Simulation summary

chalcopyrite lithium indium telluride (#122); vdW-DF2; computed band gap 1.00 eV [lab value: band gap 1.5 eV (tetragonal, direct)]
delta-CsPbI3 (Pnma), on the r2SCAN+rVV10 structure; B3LYP; computed band gap 3.60 eV
chromium(II) fluoride (CrF2) (#14); r2SCAN+D4; lattice constant a 3.565 Å; lattice constant b 4.641 Å; lattice constant c 5.496 Å; cell angle β 121.92 degrees [lab value: a = 3.505 Å (diffraction cell quoted from ICSD 31827, on the paper's own axes)]
Hg3 Te4 Tl2 (#15); RPBE (remark: it relaxed far from the starting structure); volume 53.3 Å³ per atom [lab value: volume 31.42 Å³/atom (293 K, diffraction)]
cubic Laves phase ScCo2; MS2; net magnetic moment 0.45 μB per atom
tetragonal scheelite bismuth vanadate (#88); LAK; lattice constant a 5.170 Å; lattice constant c 11.812 Å [lab value: a = 5.147, c = 11.722 Å (tetragonal scheelite type)]
palladium(II) selenide (PdSe) (#135); B3LYP; formation energy -0.46 eV per atom
hexagonal ReB2 (P63/mmc); vdW-DF3-opt2; isotropic shear modulus 275 GPa; isotropic Young's modulus 652 GPa; isotropic Poisson's ratio 0.184; elastic constant C11 647 GPa; elastic constant C12 162 GPa; elastic constant C13 128 GPa [lab value: shear modulus 276 GPa (polycrystal, 300 K, resonant ultrasound spectroscopy), Young's modulus 712 GPa (polycrystal, nanoindentation), Poisson's ratio 0.163 (polycrystal, 300 K, resonant ultrasound spectroscopy), C11 674 GPa (hexagonal ReB2 type, 295 K, resonant ultrasound spectroscopy), C12 192 GPa (hexagonal ReB2 type, 295 K, resonant ultrasound spectroscopy), C13 185 GPa (295 K, resonant ultrasound spectroscopy)]
copper thiophosphate (Cu3PS4) (#31); RPBE; lattice constant a 7.389 Å; lattice constant b 6.432 Å; lattice constant c 6.155 Å [lab value: a = 7.282, b = 6.339, c = 6.075 Å (diffraction, on the paper's own axes)]
O21 Pb4 Se6 V2 (#43); r2SCANh; computed band gap 3.37 eV
Ag1 As1 Se2 (#166); rev-vdW-DF2; lattice constant a 3.909 Å; lattice constant c 19.425 Å [lab value: a = 3.915, c = 20.376 Å (diffraction)]
zinc arsenide (Zn3As2) (#137), on the r2SCAN structure; B3LYP; computed band gap 0.82 eV [lab value: Zn3As2 (phase not stated): band gap 0.9 eV]